DFT results

At the r²SCAN+rVV10 level, PdGaTe<sub>4</sub> (P2/m, monoclinic) shows an atomic volume of 25.4 Å³/atom.
According to r²SCAN, NaTaO<sub>2</sub>(SO<sub>4</sub>) (I4/mcm, tetragonal) has an atomic volume of 13.4 Å³/atom.
According to r²SCAN, Zr<sub>8</sub>C<sub>7</sub>As<sub>2</sub> (P-3m1, trigonal) has an atomic volume of 15.1 Å³/atom.
At the r²SCAN+rVV10 level, Sn (Cmmm) shows an atomic volume of 27.7 Å³/atom. Experimentally, Sn (I41/amd) has a volume of 27.05 Å³/atom (diffraction).
At the r²SCAN level, Nb<sub>2</sub>S<sub>3</sub> (P-6m2, hexagonal) shows an atomic volume of 18.5 Å³/atom.
At the r²SCAN+rVV10 level, TlV<sub>3</sub>O<sub>8</sub> (P2/c, monoclinic) shows an atomic volume of 15.2 Å³/atom. In experiments on TlV3O8 (P21/m), the volume is 13.55 Å³/atom (diffraction).
According to r²SCAN, Ir2ZnAl (Fm-3m) has an atomic volume of 13.4 Å³/atom.
At the r²SCAN+rVV10 level, CsLa2AgSe4 (R3m) shows an atomic volume of 32.0 Å³/atom.
At the r²SCAN level, Nb<sub>6</sub>Si<sub>5</sub> (Ccce, orthorhombic) shows an atomic volume of 16.6 Å³/atom.
At the r²SCAN level, Zr<sub>3</sub>Rh<sub>4</sub>Si<sub>4</sub> (Immm, orthorhombic) shows an atomic volume of 15.6 Å³/atom.
According to r²SCAN, CsInB<sub>2</sub>N<sub>2</sub> (P6<sub>3</sub>/mmc, hexagonal) has an atomic volume of 24.8 Å³/atom.
At the GGA-PBEsol level, KSr2Ni5Ge5 (P4/nmm) shows an atomic volume of 19.7 Å³/atom.
At the r²SCAN level, Cu<sub>6</sub>Au<sub>3</sub>Be<sub>2</sub>Zn<sub>4</sub> (C2/m, monoclinic) shows an atomic volume of 12.9 Å³/atom.
According to r²SCAN, BaMoO2F4 (P1) has an atomic volume of 14.6 Å³/atom.
According to r²SCAN, B<sub>5</sub>C<sub>2</sub>N<sub>5</sub> (Pmma, orthorhombic) has an atomic volume of 9.3 Å³/atom.
At the r²SCAN+U+rVV10 level, TlFe(CO<sub>3</sub>)(SeO<sub>3</sub>) (R3, rhombohedral) shows an atomic volume of 14.8 Å³/atom.
According to r²SCAN, NaCuMgTe2 (P3m1) has an atomic volume of 27.2 Å³/atom.
According to vdW-DF-cx, Sb(SeO3)F3 (P-3) has an atomic volume of 14.8 Å³/atom.
According to r²SCAN+U, MgCoO<sub>3</sub> (P-1, triclinic) has an atomic volume of 9.4 Å³/atom.
According to r²SCAN, GaNb<sub>5</sub>O<sub>12</sub> (P-1, triclinic) has an atomic volume of 11.5 Å³/atom.
At the r²SCAN+rVV10 level, B2AsP (Pmc21) shows an atomic volume of 12.6 Å³/atom.
According to r²SCAN, Ta<sub>3</sub>Ru<sub>5</sub> (Pbam, orthorhombic) has an atomic volume of 15.2 Å³/atom.
According to r²SCAN+rVV10, silicon(IV) oxide (SiO<sub>2</sub>) (P-1, triclinic) has an atomic volume of 16.9 Å³/atom. When SiO2 (P3221) is measured, the volume is 12.56 Å³/atom (298 K, diffraction).
At the r²SCANh level, Sc<sub>2</sub>Al<sub>2</sub>C<sub>3</sub> (R-3m, rhombohedral) shows an atomic volume of 12.0 Å³/atom.
At the r²SCAN+D4 level, Lu<sub>2</sub>Hf<sub>3</sub>S<sub>9</sub> (C2/m, monoclinic) shows an atomic volume of 23.4 Å³/atom.
At the HSE level, Ac<sub>3</sub>AlO<sub>6</sub> (Cmc2<sub>1</sub>, orthorhombic) shows an atomic volume of 17.0 Å³/atom.
At the r²SCAN level, ThHfO4 (P2/c) shows an atomic volume of 13.6 Å³/atom.
At the HSE level, Sc2SiO5 (P-1) shows an atomic volume of 11.6 Å³/atom.
According to HSE, Rb<sub>2</sub>PtS (Cmcm, orthorhombic) has an atomic volume of 30.3 Å³/atom.
According to HSEsol, (NH<sub>4</sub>)<sub>3</sub>MgZn<sub>4</sub>Ga<sub>2</sub>F<sub>15</sub> (C2, monoclinic) has an atomic volume of 9.0 Å³/atom.
According to r²SCAN, MnSi (P4/mmm) has an atomic volume of 11.1 Å³/atom. Experiment gives MnSi (P213) a volume of 11.82 Å³/atom (diffraction).
At the r²SCAN level, Cs<sub>13</sub>NaMgGe<sub>16</sub> (P2<sub>1</sub>/c, monoclinic) shows an atomic volume of 41.5 Å³/atom.